DFT results

| formula | space group | system | theory | remark | result | lab value |
|---|---|---|---|---|---|---|
| Nb2WSi3C6 | P3m1 | +1% uniaxial strain along [1-100] | r2SCAN | - | a-axis lattice constant 3.207 Å; lattice parameter c 16.36 Å; crystal density 6.034 g/cm³; avg. NN distance rNN 1.953 Å; minimum first-shell coordination distance d_min of Si 1.904 Å; maximum first-shell bond length around silicon 1.944 Å | - |
| Ag₃ZnTi₄Zr₄ | #107 | - | HSE06 | - | E_f -0.06 eV per atom | - |
| MnPt₃Fe₄ | #47 | - | PBEsol | - | E_f -0.07 eV per atom | - |
| ZrCr2AlC2 | P63/mmc | - | PBEsol | without LO-TO splitting | highest phonon wavenumber at q = 0 (without LO–TO splitting) 613 cm-1 | - |
| Ba2TaTiO6 | P4/mmm | - | HSE06 | - | K0 184 GPa | - |
| SnLiNO | #59 | constrained to the LiTiNO lattice | PBEsol | - | avg. NN distance rNN 2.009 Å; mean distance between the tin site and the 6 closest atoms 2.087 Å | - |
| Al₄PAsSb₂ | #121 | - | DD-r2SCANH | - | computed band gap 1.70 eV | - |
| Sn₂CoCu₃Ag₂ | #6 | at 6 GPa | r2SCAN | - | density of states within about 0.2 eV of the Fermi energy 0.460 states/eV per atom | - |
| AgNi | #51 | ferromagnetic (010) planes stacked antiferromagnetically | LDA | - | magnetization M 0.00 μB per atom | - |
| Cs₂SiS₃ | #12 | - | HSE06 | - | computed band gap 4.07 eV | - |
| Rh₂SrSiGe | #107 | - | SCAN | - | density of states within about 0.2 eV of the Fermi energy 0.274 states/eV per atom | - |
| Sc₃Y₅Sb₆As₂ | #166 | - | r2SCAN | - | crystal density 5.593 g/cm³; avg. NN distance rNN 2.971 Å; a-axis lattice constant 8.505 Å; lattice parameter c 20.75 Å; mean distance between the antimony site and the 6 closest atoms 3.004 Å | - |
| H₆FeO₃F₃ | #160 | - | r2SCAN | not the ground state | directional harmonic mean hole mass ⟨1/mh*⟩⁻¹ 3.134 m₀; highest spin moment of any atom 4.265 μ_B; median photon energy of the optical transitions 11.74 eV | - |
| BaAgBiS3 | P21/m | - | MACE-MPA-0 (machine-learned potential) | - | E_f -0.89 eV per atom | - |
| WTi₂S₂Se₄ | #156 | - | HSE06+D3(BJ) | doubtful: it includes the strain energy of another functional's geometry | E_f -1.01 eV per atom | - |
| Ir₃SmB | #221 | -1.5% (001) biaxial strain | TM | - | magnetization M 1.00 μB per atom | - |
| IrCoTa₂Ge₂ | #26 | -1.2% (100) biaxial strain | r2SCAN | - | E_strain 4.810 meV/atom; average in-plane stress (tensile positive) -4.356 GPa | - |
| ZnMn | #123 | up-up-down spin configuration | PBEsol | - | magnetization M 0.43 μB per atom | - |
| C5N4 | R3c | +1% biaxial strain in the (11-20) plane | HSE06+D3 | - | photon energy at which the absorption coefficient reaches 10 μm⁻¹ 7.938 eV; optical reflectance for 589 nm light 5.361 %; RI at 589 nm 1.603; imaginary part of the refractive index at 589 nm 0.000; RI at 193 nm 1.877; imaginary part of the refractive index at 193 nm 0.000 | - |
| MgCdSSe | R3m | on the lattice of MgZnSSe | PBEsol | - | directional harmonic mean hole mass ⟨1/mh*⟩⁻¹ 0.409 m₀ | - |
| ScP (scandium phosphide) | #187 | +1.5% uniaxial strain parallel to [112̄0] | r2SCAN | - | density of states within about 0.2 eV of the Fermi energy 0.113 states/eV per atom; E_strain 1.790 meV/atom; longitudinal stress in uniaxial tension (+) or compression (−) 2.038 GPa | - |
| C₁₂H₁₂Br₄CuN₂ | #2 | +0.8% (100) biaxial strain | r2SCAN+D3(BJ) | - | maximum first-shell bond length around copper 2.455 Å | - |
| Ru4Pt | Immm | - | PBEsol | - | density of states within about 0.2 eV of the Fermi energy 0.854 states/eV per atom | - |
| Pt5Au | P-62m | - | SevenNet-l3i5 (machine-learned potential) | - | C44 40.70 GPa; Hill-averaged Poisson ratio 0.388; speed of sound (longitudinal, polycrystalline) 3.617 km s⁻¹; polycrystalline shear wave velocity 1.547 km s⁻¹; Debye temperature (elastic) 205.8 K | - |
| Ga₂InP₂Sb | #44 | +0.5% (010) biaxial strain | r2SCAN | - | E_strain 0.497 meV/atom; average in-plane stress (tensile positive) 0.708 GPa | - |
| orthorhombic Al₆Mn | - | - | r2SCAN | - | a-axis lattice constant 7.475 Å; length of lattice vector b 6.398 Å; lattice parameter c 8.724 Å; crystal density 3.452 g/cm³; avg. NN distance rNN 2.480 Å | a = 7.552, b = 6.498, c = 8.87 Å (on the paper's own axes), density = 3.27 g/cm³ (single crystal, contains slight Zn, Zn0.03Mn0.96Al6) |
| GaScAg₄B₂S₈ | #5 | - | HSE03 | - | computed band gap 2.54 eV | - |
| AgNi₆Ir | #123 | - | HSE12 | - | density of states within about 0.2 eV of the Fermi energy 0.252 states/eV per atom; spin polarization near EF -28.15 %; highest spin moment of any atom 1.084 μ_B | - |
| MnGaCu₂Se₄ | #39 | - | HSE06 | not the ground state | highest spin moment of any atom 4.339 μ_B | - |
| C₆H₅IN₂ | #2 | at 4 GPa | LDA | doubtful | effective mass of electrons 1.36 m₀ | - |
| CoNbSe₂ | #115 | +3.6% (001) biaxial strain | HSE06 | - | computed band gap 0.00 eV | - |
| LiCu₂Au | #119 | - | PET-MAD-S 1.6 (machine-learned potential) | - | minimum optical phonon frequency ω_min at the Γ point (imaginary modes negative) 103.1 cm-1 | - |